Relaxed structures from a DFT study of Y on B's site in BAs (F-43m)

They can include metastable forms and reference structures, such as a clean host or a free molecule. Learned potentials proposed many of the starting structures, and made any amorphous part.

A periodic cell (As27B26Y), relaxed in r2SCAN:
54
Lattice="-7.1767 0 7.1767 0 7.1767 7.1767 -7.1767 7.1767 0" pbc="T T T"
Y -7.178 7.184 0.85
As -3.587 3.591 3.531
As -5.985 5.987 3.56
As -8.367 8.372 3.562
B -2.397 2.402 4.735
B -4.779 4.781 4.735
B -7.175 7.179 4.77
As -6.002 3.591 5.904
As -3.589 6.003 5.903
As -10.762 8.356 5.904
As -8.35 10.768 5.904
As -8.378 5.977 5.95
As -5.974 8.381 5.951
B -4.755 2.428 7
B -2.421 4.754 7
B -7.165 4.787 7.14
B -9.569 7.19 7.141
B -4.782 7.168 7.141
B -7.186 9.572 7.141
As -8.372 3.597 8.322
As -10.758 5.981 8.324
As -5.979 5.983 8.339
As -8.372 8.375 8.339
As -3.593 8.376 8.324
As -10.764 10.769 8.26
As -5.978 10.761 8.322
As -12.625 8.909 8.757
As -8.9 12.629 8.754
B -9.557 4.796 9.539
B -4.786 4.79 9.529
B -7.176 7.179 9.537
B -9.565 9.569 9.528
B -4.793 9.562 9.54
B -7.197 2.46 9.589
B -11.899 7.156 9.588
B -2.452 7.202 9.588
B -7.154 11.898 9.588
As -8.364 5.99 10.74
As -5.987 8.368 10.741
As -10.71 8.366 10.772
As -8.36 10.712 10.77
As -13.167 10.824 10.772
As -10.818 13.17 10.773
B -7.157 4.81 11.947
B -9.547 7.197 11.943
B -4.805 7.161 11.945
B -7.195 9.549 11.945
B -11.956 9.577 11.937
B -9.572 11.957 11.937
As -8.38 8.378 13.118
As -10.763 10.767 13.129
As -13.149 13.157 13.121
B -9.577 9.58 14.299
B -11.95 11.954 14.299
